crystal  space group  system  theory  result
Cd4Te2SeS (110) surface  I-4  -  r2SCAN+rVV10  surface energy 0.44 J/m²
NiRh4Ge2  Pnma  -  r2SCAN  shear modulus 71 GPa; Young's modulus 191 GPa
MgZn2S3  Fdd2  -  r2SCAN  energy of formation -1.19 eV per atom
hexagonal PtSn  -  pH: 1  a Pourbaix diagram (r2SCAN, with tabulated energies of ions and oxides)  driving force to decompose in water at pH 1 and 0.8 V 1.21 eV per atom; share of its atoms other than O and H that dissolve or leave as gas at pH 1 and 0.8 V 0.00 %; volume of the solids with oxygen that it turns into at pH 1 and 0.8 V, over its own 0.9